S2Zr (space group No. 227), (001) face, 7.7 Å film | r²SCAN+SOC | theoretical bandgap 0.92 eV; vs experiment: bulk S2Zr (P-3m1): band gap = 1.82 eV
Fe3Ni (space group Pm-3n), Pt substituting for Ni, 25% Pt | SOGGA | DOS within ~0.4 eV of E_F 1.009 states/eV per atom | spin polarisation of the electronic states near the Fermi level -39.28 % | M_tot per cell 33.03 μ_B | maximum site-projected spin moment 2.526 μ_B
Cd2SSe (space group No. 141), (110) face, 5.9 Å film | PBEsol | DOS within ~0.2 eV of E_F 0.374 states/eV per atom
Al3AsSb2 (space group No. 6), Zn_{Al} (site 4 of 6), 1 in 12 | r2SCAN | substitution energy 0.85 eV
Fr2I4Sn (space group No. 139), (001) face, 9.6 Å film | HSE06 | mean nearest-neighbour (NN) spacing 3.421 Å | film thickness (nucleus to nucleus) 6.326 Å | minimum distance between any two atoms 3.126 Å
Br4I2K2Ta (space group No. 139) | PBEsol | volume per atom 33.5 Å³ per atom
KRhTe2 (space group No. 164) | r2SCAN | theoretical bandgap 0.70 eV
CoK2O4Sn (space group No. 82) | TPSSh | theoretical largest E_g near the Fermi energy 1.559 eV | theoretical energy gap between occupied and unoccupied states 1.559 eV | maximum site-projected spin moment 2.594 μ_B
rhombohedral Al8Mn5 | HSE12 | DOS within ~0.4 eV of E_F 0.339 states/eV per atom | spin polarisation of the electronic states near the Fermi level -26.98 % | maximum site-projected spin moment 3.741 μ_B
As5GeSc8 (space group No. 82), Lu_{Sc} (site 2 of 2), 1 in 16 | r²SCAN+SOC (remark: doubtful: it includes the strain energy of another functional's geometry) | substitution energy 0.14 eV
Ca2CuO2Cl2 (space group I4/mmm), (100) surface, 3.8 Å film | HSE06 | theoretical bandgap 0.00 eV; vs experiment: bulk Ca2CuO2Cl2 (I4/mmm): band gap = 2.0 eV (single crystal, 77 K, scanning tunnelling spectroscopy)
CrPPdPt4 (space group No. 123), neutral Pd_{P}, 28-atom cell | PBEsol | DOS within ~0.4 eV of E_F 0.793 states/eV per atom | spin polarisation of the electronic states near the Fermi level 56.82 % | M_tot per cell 10.06 μ_B | maximum site-projected spin moment 2.633 μ_B
La2VIr4Si3 (space group P-4m2) | PBEsol+DMFT | largest persistent d-electron local moment in the paramagnet 0.552 μ_B | maximum instantaneous local moment of a d shell 1.888 μ_B
Ge4HfNb4Ti2Zr (space group No. 38) | BEEF-vdW (remark: doubtful: it includes the strain energy of another functional's geometry) | formation energy per atom -0.54 eV per atom
IrNiY2 (space group No. 123), neutral Ir_{Ni}, 32-atom cell | PBEsol | DOS within ~0.4 eV of E_F 0.529 states/eV per atom
As3Ga7InP5 (space group No. 6), Si_{Ga} (site 2 of 7), 1 in 28 | r2SCAN | lattice parameter a 6.869 Å | cell length b 3.958 Å | lattice parameter c 13.08 Å | avg. dopant–NN distance (4 neighbors) 2.309 Å | relative variation of the volume per atom 0.310 %
AsF2OSbSr2Ti2 (space group No. 107), N_{O}, 1 in 4 | HSE06 (remark: doubtful: the cell isn't fully relaxed) | substitution energy 2.27 eV
AgCu2GaS4 (space group No. 31), neutral Va_{Cu}, 32-atom cell, from the pure elements | PBEsol | energy of formation 1.93 eV
P2Sc3 (space group No. 62), As_{P} (8-fold site), 12.5% As | HSE06 | DOS within ~0.4 eV of E_F 0.470 states/eV per atom
Ta4ScV7 (space group P2/m), far pair | PBEsol (remark: doubtful: the average over energy may be far from the value at the Fermi level itself, and can even change the other way) | DOS within ~0.4 eV of E_F 1.320 states/eV per atom
In4MnS8Sn (space group No. 160), neutral Va_{In} (6-fold site), 28-atom cell | HSE12 (remark: not the ground state) | M_tot per cell 8.807 μ_B | maximum site-projected spin moment 4.154 μ_B
CrB-type GaSc, (100) face, 7.9 Å film | r²SCAN+SOC | DOS within ~0.2 eV of E_F 0.996 states/eV per atom
GaIn6N8Y (space group No. 111), Pb_{In} (site 3 of 3), 1 in 12 | r2SCAN | theoretical largest E_g near the Fermi energy 0.464 eV | theoretical energy gap between occupied and unoccupied states 0.000 eV
Ge3Nb8Si3Ti2 (space group No. 1), neutral Ge_{Nb} (site 2 of 4), 32-atom cell | optB88-vdW | DOS within ~0.4 eV of E_F 0.644 states/eV per atom